Computed values

monoclinic Bi$_4$O$_3$S$_3$ [P2/m] / r2SCAN / volume per atom 21 A^3/atom
tetragonal RuNiCuAl [P4mm] / PBE (remark: doubtful) / mean Fermi velocity ⟨v$_F$⟩ 2.838 10⁵ m/s
cubic perovskite potassium tin triiodide [Pm-3m], P = 2 GPa / LDA / calculated E$_g$ 0.0 eV
TiSi2C2Sn [P3m1] / rev-vdW-DF2 / density ρ 4.758 g cm⁻³ / average nearest-neighbour interatomic distance 2.075 Å / a 3.105 Å / cell length c 10.31 Å / average distance from the Ti site to its first coordination shell 2.678 Å
orthorhombic WTaIr$_2$Co$_4$ [Amm2] / PBE (remark: doubtful) / magnetic moment 0.2 μ_B/atom
MnNbAs2 [P-3m1], -2% biaxial strain in the (0001) plane / PBEsol / density of states within about 0.2 eV of the Fermi energy 0.535 states/eV per atom / mean Fermi velocity ⟨v$_F$⟩ 2.971 10⁵ m/s / spin polarisation in the vicinity of the Fermi level -14.49 % / maximum site-projected spin moment 2.117 μB / strain energy 5.880 meV atom⁻¹ / mean in-plane normal stress in the tension-positive convention -2.958 GPa
Zr2FeIr5B2 [P4/mbm] / PBE / formation energy per atom -0.7 eV atom⁻¹
tetragonal ordered ZnS$_{0.5}$Se$_{0.5}$ [P-4m2] / PBE / energy relative to the ordered R3m structure -2.481 meV atom⁻¹
vanadium(IV) telluride, 2D slab / PBE (remark: doubtful) / density of states within about 0.2 eV of the Fermi energy 0.626 states/eV per atom / maximum site-projected spin moment 0.697 μB
monoclinic TaW$_2$Mo$_3$ [Pm], +1.5% strain along [100], no Poisson relaxation / PBEsol / density of states within about 0.2 eV of the Fermi energy 0.449 states/eV per atom / strain energy 4.368 meV atom⁻¹ / uniaxial stress (tension positive) 6.084 GPa
rhombohedral nickel phosphorus triselenide [R3], biaxially strained by +0.75% in the (0001) plane / r2SCAN+rVV10 / electron band mass 1.34 m_e
rhombohedral Ti$_2$Si$_3$C$_3$Sn$_2$ [R3m] / LAK / magnetic moment 0.1 μ_B/atom
cubic YRuBi [F-43m] / PBE / density of states within about 0.2 eV of the Fermi energy 1.314 states/eV per atom / mean Fermi velocity ⟨v$_F$⟩ 3.190 10⁵ m/s / G$_H$ 33.67 GPa / Young's modulus (Voigt–Reuss–Hill average) 89.79 GPa / elastic modulus C$_{11}$ 149.0 GPa / elastic modulus C$_{12}$ 60.33 GPa
hexagonal GaBP$_2$ [P-6m2] / LDA / elastic modulus C$_{33}$ 24.55 GPa / elastic modulus C$_{44}$ 7.80 GPa / Poisson's ratio (Hill) 0.283
orthorhombic GeCP$_2$H$_5$I$_3$ [Amm2], in the SnCP$_2$H$_5$I$_3$ lattice / PBE+D3(BJ) / calculated E$_g$ 1.0 eV
orthorhombic HfSnO$_4$ [Cmmm], biaxially strained by +1.6% in the (100) plane / PBE (remark: without LO-TO splitting) / maximum zone-center phonon frequency (no LO-TO splitting) 715 cm⁻¹
monoclinic ordered GeS$_{0.6}$Se$_{1.4}$ [Cm], in the Sn$_5$S$_3$Se$_7$ lattice / optB86b-vdW / calculated E$_g$ 0.0 eV
alpha-PbO2-type SnO2 [Pbcn] / PBE / calculated E$_g$ 1.1 eV [expt.: SnO2 (Pbcn): band gap 3.74 eV (film, optical transmission)]
orthorhombic Hf$_2$CoPt$_2$Si$_4$ [Imm2] / PBEsol / density of states within about 0.2 eV of the Fermi energy 0.536 states/eV per atom
monoclinic ordered In$_{0.5}$Ga$_{0.5}$Sb [Cm], biaxially strained by -2.4% in the (100) plane / PBEsol / volume per atom 30 A^3/atom
wurtzite zinc monosulfide [P6$_3$mc] / r2SCAN+D4 / static k value 8 [expt.: ZnS (β, F-43m): static permittivity 8.3]
monoclinic Ag$_2$In$_2$GeS$_6$ [Cc], shear strain of +3.38% between the [010] and [001] directions / HSEsol / calculated lowest direct band-gap energy E$_{dir}$ 1.836 eV [expt.: unstrained Ag2In2GeS6 (Cc): optical gap 1.96 eV (single crystal, 300 K)]
tetragonal Hf$_3$BC$_2$ [I4/mmm], P = 16 GPa / PBE / density of states within about 0.2 eV of the Fermi energy 0.257 states/eV per atom
Hg2Cd2O3Se [P4/mmm] / PBEsol / lowest optical-branch frequency at the BZ center (negative for an imaginary mode) -91.73 cm⁻¹
Janus SnSSe [P3m1] / PET-MAD-S 1.6+D3(BJ) (machine-learned potential) / elastic modulus C$_{44}$ 10.40 GPa
Suzuki phase Li$_6$MgF$_8$, biaxially strained by +2% in the (110) plane / PBEsol+D3 / electron band mass 0.71 m_e
La4Zr3O12 [R-3], -1% biaxial strain in the (0001) plane / SCAN / electron band mass 1.37 m_e
orthorhombic HfTi$_2$GeO$_8$ [Imm2], in the HfSn$_2$GeO$_8$ lattice / PBE+U / hole effective mass (harmonic mean over directions) 2.028 m_e
orthorhombic copper germanium selenide [Imm2] / PBE+D3(BJ) / density of states within about 0.4 eV of the Fermi energy 0.224 states/eV per atom
orthorhombic CdTe$_5$ [Pmna], uniaxially strained by +0.5% along [010] / PBE+D3(BJ) / density of states within about 0.4 eV of the Fermi energy 0.512 states/eV per atom / uniaxial stress (tension positive) 0.368 GPa
Na3OCl [Pm-3m], -2% biaxial strain in the (111) plane / PET-OMAD-S (machine-learned potential) / volume per atom 18 A^3/atom [expt.: unstrained Na3OCl (Pm-3m): volume 18.18 Å³/atom (diffraction)]
trigonal SrMg$_2$As$_2$ [P-3m1] / SCAN / formation energy per atom -1.1 eV atom⁻¹